Computed values

When unstrained Si3N4 (P63/m) is measured, the volume is 10.39 Å³/atom (150 K, diffraction). When willemite-II silicon nitride in #220 (uniaxially strained by -1.2% along [111]) is calculated with DFT (PBE), the V/N is 9.7 Å3/atom.
When HfVCN in #160 (biaxial ε_∥ = -1%, (0001) plane) is calculated with WC, the V/N is 10.2 Å3/atom.
We ran DFT (PBE) on MoCrTaC3 in #156 and found that its V/N is 10.1 Å3/atom.
Experimentally, Na (Im-3m) has a volume of 39.49 Å³/atom (293 K, diffraction). When bcc sodium is calculated with PET-OMat-S (machine-learned potential), the V/N is 36.9 Å3/atom.
As measured, SiO2 (P41212) has a volume of 14.27 Å³/atom (diffraction). When low cristobalite (silicon dioxide) is calculated with non-SCC DFTB (tight binding), the V/N is 13.5 Å3/atom.
When MoWN2 in #164 (biaxial ε_∥ = +1%, (11-20) plane) is calculated with DFT (r2SCAN), the V/N is 10.2 Å3/atom.
When NbSi6C7 in #160 is calculated with GFN1-xTB (tight binding), the V/N is 11.6 Å3/atom.
As measured, unstrained PtSe2 (P-3m1) has a volume of 20.18 Å³/atom (diffraction). We ran rev-vdW-DF2 on 1T-platinum diselenide (uniaxially strained by -2% along [0001]) and found that its V/N is 20.8 Å3/atom.
When γ-molybdenum monocarbide in #187 is calculated with DFT (PBEsol), the V/N is 10.2 Å3/atom.
When Sn6CuAu2Pt3 in #164 is calculated with revPBE, the V/N is 22.0 Å3/atom.
We ran DFT (r2SCAN) on Hf3NbO8 in #10 (uniaxially strained by +3% along [010]) and found that its V/N is 12.4 Å3/atom.
When Ni3Pd2RuFe2 in #25 (biaxial ε_∥ = +1.5%, (010) plane) is calculated with DFT (PBE), the V/N is 13.0 Å3/atom.